Experimentally, Rb7NbAs4 (Pmn21) has a volume of 36.18 Å³/atom (diffraction). Rb7NbAs4 (space group Pmn21) was studied in r2SCAN+rVV10, where its cell volume per atom equals 35.4 Å3/atom.
Hf2Pd2GaBi (space group P-4m2) was studied in r2SCAN meta-GGA, where its K0 equals 129 GPa.
As measured, CaZn2N2 (P-3m1) has a band gap of 1.8 eV (trigonal P-3m1, powder, 300 K, diffuse reflectance). CaZn2N2 (space group P-3m1) was studied in an optimally tuned hybrid with spin-orbit coupling, where its calculated energy band gap equals 1.82 eV.
Within r2SCAN+rVV10, Mg2BC (space group P63/mmc) is found to have a crystal density of 2.59 g/cm³, an energy relative to the most stable decomposition products of 191 meV/atom, a cohesive energy per atom of 4.36 eV per atom and a D(EF) of 0.22 per eV per atom.
Within phonons alone in r2SCAN, at 300 K, K3Ca2Cu2 (space group P-6m2) is found to have a mean free path of conduction electrons at 300 K with the r2SCAN meta-GGA of 33.1 nm.
LaMgSiB3 (space group P4/mmm) was studied in r2SCAN meta-GGA, where its cell volume per atom equals 14.8 Å3/atom.
LuGaF6 (space group P42/mcm) was studied in r2SCAN, of the electrons alone, at long wavelengths, where its real part of the refractive index equals 1.563 and its optical birefringence equals 0.019.
Within r2SCAN+rVV10, LiSnBr3 (space group P63) is found to have a maximum thickness-mode coupling k_t² for longitudinal bulk acoustic waves of 13.8 %, a maximum longitudinal piezoelectric stress coefficient of 1.17 C/m2, a highest e31,f of a substrate-clamped film of 1.26 C/m2, a max. harvester FoM e31,f²/ε of 4.8 GPa, a piezoelectric d coefficient for hydrostatic loading of 55.1 pC/N and a maximum thickness-shear electromechanical coupling coefficient k² of 8.1 %.
In experiments on Ba3Ga2Ge4O14 (P321), the volume is 14.34 Å³/atom (diffraction). Within r2SCAN meta-GGA, langasite-type Ba3Ga2Ge4O14 is found to have a cell volume per atom of 14.0 Å3/atom.
Within r2SCAN meta-GGA, LaNb4O6 (space group P4/mmm) is found to have a cell volume per atom of 12.7 Å3/atom.
Within r2SCAN+rVV10, Li5Pt2 (space group P4/mbm) (wavelength: 633, thickness: 10) is found to have a minimum plasma energy over polarizations of 3.43 eV, a second-largest principal plasma energy ħω_p as a fraction of the largest of 0.42, an optical reflectance for 633 nm light of 43 %, a plasmonic figure of merit −ε′/ε″ at 633 nm of 0.50, a lightness in CIE L*a*b* colour space of 71 and an a* (redness/greenness) of 2.
CoNiSiP (space group Pmc21) was studied in r2SCAN meta-GGA, where its cell volume per atom equals 11.6 Å3/atom.
Li3AuS2 (space group Ibam) (gap: HSE06, wavelength: 589, thickness: 500) was studied in r2SCAN+rVV10, where its calculated EP at the smallest direct gap equals 0.28 eV.
Within HSE06+D3, MgZn(OH)4 (space group P-3m1) is found to have a calculated energy band gap of 5.23 eV.
As measured, Li2TiO3 (C2/c) has a density of 3.43 g/cm³. Li2TiO3 (space group Pmmn) was studied in r2SCAN meta-GGA, where its crystal density equals 3.53 g/cm³ and its cohesive energy per atom equals 5.58 eV per atom.
K2O (space group P-62m) was studied in HSE06 hybrid DFT, where its calculated minimum direct band gap equals 3.55 eV.
Within r2SCAN+rVV10, NaTaO2 (space group P-6m2) is found to have a magnetic moment of 0.00 Bohr magnetons per atom.
As measured, Li2GeO3 (orthorhombic, Cmc21) has a refractive index of 1.73 (at 589 nm, single value). Li2GeO3 (space group P61) was studied in r2SCAN, of the electrons alone, at long wavelengths, where its real part of the refractive index equals 1.694 and its optical birefringence equals 0.038.
Within r2SCAN+rVV10, Nb9Pd (space group Cmmm) is found to have a calculated energy band gap of 0.00 eV.
La2NBrCl2 (space group C2/c) was studied in r2SCAN meta-GGA, where its cell volume per atom equals 26.0 Å3/atom.
Within r2SCAN+rVV10, InF (space group Cmcm) is found to have a crystal density of 5.39 g/cm³, an energy relative to the most stable decomposition products of 111 meV/atom and a cohesive energy per atom of 3.55 eV per atom.
Within Boltzmann equation in PET-MAD (on a structure that the potential relaxed and DFT didn't), MgS (space group F-43m) (temperature: 300) is found to have a thermal-conductivity-weighted median phonon mean free path at 300 K from the BTE with a machine-learning interatomic potential of 69.0 nm.
Within HSE06 hybrid DFT, OsSbSe (space group P21/c) is found to have a calculated minimum direct band gap of 1.93 eV.
Within Boltzmann equation in r2SCAN+rVV10, SmOBr (space group R-3m) (temperature: 300) is found to have a r2SCAN BTE lattice thermal conductivity at 300 K, averaged over x, y and z of 11.10 W m-1 K-1, a lattice contribution to the thermal conductivity along the least conducting axis at 300 K, calculated by solving the BTE with the r²SCAN functional of 1.52 W m-1 K-1, a r2SCAN+rVV10 anisotropy ratio (max/min) of the lattice thermal conductivity at 300 K of 10.4, a mean relative phonon linewidth at 300 K (dispersion-corrected r2SCAN) of 1.0 % and an off-diagonal fraction κOD/κL at 300 K (BTE, r2SCAN) of 1 %.
CaC2-type BaO2 (temperature: 300) was studied in Boltzmann equation in r2SCAN, where its average phonon linewidth-to-frequency ratio at 300 K from the Boltzmann transport equation with r2SCAN equals 14.7 %.
RbTlI2 (space group P4/mmm) was studied in G₀W₀@r2SCAN (with r2SCAN's spin-orbit coupling added), where its minimum vertical band gap from one-shot GW with spin-orbit coupling equals 3.63 eV and its calculated minimum direct gap minus fundamental gap from G0W0 with spin-orbit coupling equals 0.00 eV.
BaCaAu2 (space group Pmmn) was studied in GGA-PBEsol, where its resistivity of a square wire of width 8 nm at 300 K equals 26.0 micro-ohm cm.
In the lab, PtO2 (phase not stated) shows a formation enthalpy of -134 kJ/mol, or -0.464 eV/atom (298 K). PtO2 (space group Fd-3m) was studied in r2SCAN meta-GGA, where its formation energy from the elements equals -0.55 eV per atom.
NaGa4 (space group I4/mmm) was studied in r2SCAN meta-GGA, where its r2SCAN resistivity of a square wire of width 8 nm at 300 K equals 26.5 micro-ohm cm.
Sr(BrO3)2 (space group Fdd2) was studied in r2SCAN+rVV10, where its magnetic moment equals 0.00 Bohr magnetons per atom.
KCdScTe3 (space group Cmmm) was studied in r2SCAN meta-GGA, where its cell volume per atom equals 34.1 Å3/atom.
Ba3Ti3O6(BO3)2 (space group P31m) was studied in r2SCAN with independent particles and HSE06's gap, at long wavelengths, where its IPA birefringence Δn(0) in the static limit equals 0.090 and its n(0) (IPA) equals 2.01.